Within HSE12, IrCo5 (No. 189) is found to have a calculated band gap of 0.00 eV. Within sX-LDA, Ba2Ru2AsPF2 (No. 74) is found to have a calculated band gap of 0.00 eV. Within LDA, Pt2Ni3Al5 (C2/m) is found to have a calculated band gap of 0.00 eV. Within HSE06, Ag2PbSiO4 (No. 82) (at a pressure of 12 GPa) is found to have a calculated band gap of 2.42 eV. Within HSE06, Cs2CrClBr5 (I4mm) (+2.4% biaxial strain in the (001) plane, other dimensions held) is found to have a calculated band gap of 0.00 eV. Within HSE06, BiAsSe3 (No. 11) is found to have a calculated band gap of 0.96 eV. Within TASK, NaLi3O4 (No. 2) (ordering with P-1 symmetry, 44% of pairs unlike) (remark: doubtful: the cells may differ in a second way, such as a distortion that only some of them made, so their differences needn't come from the stated change) is found to have a calculated band gap of 3.89 eV. Within r2SCAN+SOC, BaSrZn6In (No. 164) (ordering with P-3m1 symmetry, 100% of pairs unlike) is found to have a calculated band gap of 0.00 eV. Co2C (No. 58) (uniaxial ε_[100] = -2.25%, ε⊥ = 0) was studied in r2SCAN-L, where its calculated band gap equals 0.00 eV. Ir7NiGe4 (No. 12) was studied in HSE06, where its calculated band gap equals 0.00 eV. Within rSCAN, HfZr (No. 187) is found to have a calculated band gap of 0.00 eV. InB2N2Sb (No. 156) was studied in HSE06, where its calculated band gap equals 0.00 eV. Within HSEsol, Nb6Sn2As (No. 189) (cell parameters taken from Hf6Sn2As) is found to have a calculated band gap of 0.00 eV. Hg3PI3 (No. 6) (cell parameters taken from Hg3AsI3) was studied in WC, where its calculated band gap equals 0.57 eV. Within HSE06, Cd4Zn2S3Te3 (No. 8) (+1% biaxial strain parallel to (001)) is found to have a calculated band gap of 1.02 eV. Pb6SSe4Te (No. 156) ((0001)-plane biaxial strain: +2.4%, cell clamped out of plane) was studied in HSE06, where its calculated band gap equals 0.95 eV. La2CdPtO6 (No. 148) (uniaxial strain ∥ [1-100]: -1.2%) was studied in HSE06, where its calculated band gap equals 3.45 eV. LaSb (No. 123) (cell parameters taken from PuSb) was studied in OFR2, where its calculated band gap equals 0.00 eV. When unstrained LaSb (NaCl type, Fm-3m) is measured, the band gap is 0 eV (a metal, no gap). Within SCAN0, C4H4GaI3N2 (No. 2) is found to have a calculated band gap of 4.26 eV. Within HSE12s, M'-GdTaO4 is found to have a calculated band gap of 6.05 eV. Cu2CdO4 (No. 88) (+3% biaxial strain parallel to (001)) was studied in HSE06 (remark: doubtful: two programs disagree under PBEsol), where its calculated band gap equals 1.79 eV. InGa3Sb2As2 (No. 156) (uniaxial strain ∥ [1-100]: +2.4%) was studied in HSE06, where its calculated band gap equals 0.00 eV. KZrCl3 (No. 194) (cell parameters taken from KTiCl3) was studied in PBEsol, where its calculated band gap equals 0.00 eV. Sb4SSe3Te2 (No. 160) was studied in HSE06+D3, where its calculated band gap equals 0.72 eV. Within r2SCAN+SOC, PbCo2F6 (No. 162) is found to have a calculated band gap of 1.80 eV. Within rMS-RPBEl, hexagonal Cr2N is found to have a calculated band gap of 0.00 eV. Experimentally, it has a band gap of 0 eV (metallic, no gap). BaCdAsF (No. 129) (uniaxial strain ∥ [001]: -0.75%) was studied in GW (G0W0 from HSE06), where its calculated band gap equals 1.91 eV. Within PBEsol, GaB4As3PSb (No. 1) is found to have a calculated band gap of 0.81 eV. Within sX-LDA, CaTiP2O8 (No. 12) is found to have a calculated band gap of 4.18 eV. GeC (No. 156) (at a pressure of 10 GPa) was studied in HSE06@PBE, where its calculated band gap equals 2.70 eV. Within B3LYP, NaBiS2 (No. 65) is found to have a calculated band gap of 2.03 eV. When NaBiS2 (alloy, Fm-3m) is measured, the band gap is 1.4 eV (nanostructure, optical absorption). Mo3Pd2 (No. 139) was studied in PBEsol, where its calculated band gap equals 0.00 eV.